Calculated properties

formula, symmetry, case, experimental value, method, remark, volume per atom [Å^3/atom]
tetragonal Mg3LaSc2, P4/mmm, -, -, DFT (PBEsol), -, 24.9
TaPtTe4, P2/m, -, -, rev-vdW-DF2, -, 27.2
rhombohedral YOI, R-3m, -1.2% (0001) biaxial strain, -, rev-vdW-DF2, -, 22.9
Fe9Mo3Co2, Amm2, at 15 GPa, -, DFT (PBEsol), -, 11.1
orthorhombic C3H5P3O8, Cmc21, -, -, SevenNet-l3i5+D3(BJ) (machine-learned potential), -, 10.1
beta-MoGe2, -, -, MoGe2 (Pnma): volume = 15.65 Å³/atom (diffraction), DFT (r2SCAN), -, 15.0
tetragonal ScTi4Tl5, P4/mmm, -, -, DFT (PBEsol), -, 19.7
C7H9NO2S, P1, -0.75% biaxial strain in the (100) plane, "unstrained C7H9NO2S (P1): volume = 10.14 Å³/atom (295 K, diffraction)", r²SCAN+D3(BJ), -, 9.4
trigonal Ga2SSe2, P-3m1, -, -, DFT-LDA, -, 20.3
Ga5Al3As8, R3m, +0.5% uniaxial strain along [11-20], -, DFT (PBEsol), -, 22.8
orthorhombic HfZr2N, Cmc21, -3% (010) biaxial strain, -, PET-OMat-S (machine-learned potential), -, 17.3
monoclinic C2H6S6, P21/c, -, -, r²SCAN+D3(BJ)-ATM, -, 16.7
monoclinic C14H24Sn2, C2/m, -, -, PET-MAD-S 1.6+D3(BJ) (machine-learned potential), -, 10.7
triclinic C4H12P10S8, P-1, external pressure of 1 GPa, -, PET-MAD-S 1.6+D3(BJ) (machine-learned potential), doubtful: it relaxed to a cell whose proportions differ from the given one's by over 8%, 15.6
monoclinic CrO2Cl2, P21, external pressure of 1 GPa, -, MACE-MPA-0+D3(BJ) (machine-learned potential), -, 20.0
cubic TaCu, Pm-3m, -, -, DFT-LDA, -, 14.3
Y7Ir2Te2, Imm2, +1.5% biaxial strain in the (010) plane, -, PET-OMAD-S (machine-learned potential), -, 26.3
U3O8, P-62m, -, U3O8 (C222): volume = 15.08 Å³/atom (diffraction), SevenNet-0 (machine-learned potential), -, 15.3
orthorhombic W2CoAg, Pmm2, external pressure of 6 GPa, -, EAM (force field), -, 15.5
orthorhombic WTi2Ge3, Amm2, -, -, DFT (r2SCAN), -, 15.7
rhombohedral As2SSe2, R-3m, -, -, HSE06+D3(BJ), -, 20.6
monoclinic BaPbHgO2Br2, Cm, -, -, vdW-DF-C09, -, 24.2
double perovskite Ba2ZnUO6, -, -, -, CHGNet 0.3.0 (machine-learned potential), -, 15.3
RuO4, C2/c, at 3 GPa, -, rev-vdW-DF2, -, 13.2